* B1 GeC, (001) surface, 8.7-Å-thick slab: PBEsol work function 4.51 eV
* NaCl-type ThSb, (001) surface, 18.9-Å-thick slab: PBEsol work function 3.55 eV
* Ta₂WN₃ [P6̄2m, #189], (101̄0) surface, 17.9-Å-thick slab: PBE work function 4.68 eV
* B20 CoSi, (001) surface, 4.4-Å-thick slab: PW91 work function 4.65 eV; vs measured: CoSi (P213): work function 4.87 eV (polycrystal)
* GeSb₂SeTe₃, chlorine on the tellurium site (next to 3 Sb) in a sheet, 1 out of 12: LDA (remark: doubtful) work function 4.85 eV
* C54 TiSi₂, (001) surface, 6.4-Å-thick slab: PBEsol work function 3.85 eV; vs measured: TiSi2 (Fddd): work function 3.95 eV
* HfLiGa [P6̄m2, #187], (112̄0) surface, 8.8-Å-thick slab: PBEsol work function 3.71 eV
* C11b Cr2Al [I4/mmm], (100) surface, 7.3 Å film: RPBE (remark: doubtful) work function 3.75 eV
* 1T-TaS2 [P-3m1], sheet, 2 layers: PBE work function 5.11 eV; vs measured: TaS2 (P-3m1): work function 5.2 eV
* Ni2MnGa [I4/mmm], (100) surface, 5.6 Å film: PBEsol work function 4.53 eV
* Fe₃Ni₂ [C2/m, #12], (100) surface, 11.6-Å-thick slab: PBE work function 4.60 eV
* LuNi₂B₂C [I4/mmm, #139], (100) surface, 3.4-Å-thick slab: PBE work function 4.41 eV
* TiVC₂ [P4/mmm, #123], (110) surface, 12.6-Å-thick slab: PBE work function 4.10 eV
* TaWMo₂ [Fm3̄m, #225], (110) surface, 4.5-Å-thick slab: PBEsol work function 4.55 eV
* full-Heusler VMn₂Al, (110) surface, 8.1-Å-thick slab: LDA (remark: doubtful) work function 5.01 eV
* In [Im3̄m, #229], (001) surface, 9.5-Å-thick slab: PBE work function 3.82 eV; vs measured: In (I4/mmm): work function 4.02 eV
* LuLaTe₆, neutral vacant tellurium site (next to 4 La and 1 Lu) in a sheet, periodic cell with 32 atoms: PBE+D3 (remark: doubtful) work function 4.76 eV
* MnFe2Co [P3m1], (11-20) surface, 3.7 Å film: PBEsol (remark: doubtful: the cells may differ in a second way, such as a distortion that only some of them made, so their differences needn't come from the stated change) work function 4.58 eV
* fluorite-type LuH2 [Fm-3m], (111) surface, 14.5 Å film: revPBE+D3(BJ) work function 2.82 eV
* NiSi [Pmmn, #59], (001) surface, 14.0-Å-thick slab: PBEsol work function 4.58 eV; vs measured: NiSi (Pnma): work function 4.84 eV (approximate value)
* NbMoN₂ [P6̄m2, #187], (112̄0) surface, 4.3-Å-thick slab: r2SCAN work function 3.80 eV
* Co₂NiSi₆ [P3̄m1, #164], (112̄0) surface, 3.8-Å-thick slab: rev-vdW-DF2 work function 4.90 eV
* Ir₃Rh [C2/m, #12], (010) surface, 4.1-Å-thick slab: PBEsol work function 4.86 eV
* Ti4CN [I-4m2], (100) surface, 4.2 Å film: vdW-DF-cx work function 3.20 eV
* HfTiC2 [R-3m], (10-10) surface, 4.6 Å film: LDA work function 3.87 eV
* Co₂ZrSi₂ [I4/mmm, #139], (100) surface, 7.4-Å-thick slab: optB86b-vdW work function 4.68 eV
* WMoTe₃Se, 2D form: optB88-vdW (remark: doubtful) work function 4.75 eV
* FeB-type TiSi [Pnma, #62], (001) surface, 9.8-Å-thick slab: PBE work function 4.09 eV
* SnSb₂Te₄, phosphorus on the tellurium site (6-fold site) in a sheet, with 25% phosphorus: PBEsol work function 4.84 eV
* DyPtBi [F-43m], (110) surface, 4.7 Å film: PBEsol work function 3.59 eV
* Zr₂Ag [I4/mmm, #139], (001) surface, 17.9-Å-thick slab: PBE work function 3.84 eV
* NiAl [C2/m, #12], (100) surface, 21.4-Å-thick slab: PBEsol work function 4.55 eV; vs measured: NiAl (CsCl structure (B2), Pm-3m): work function 4.81 eV ((110) face, photoemission low-energy cutoff)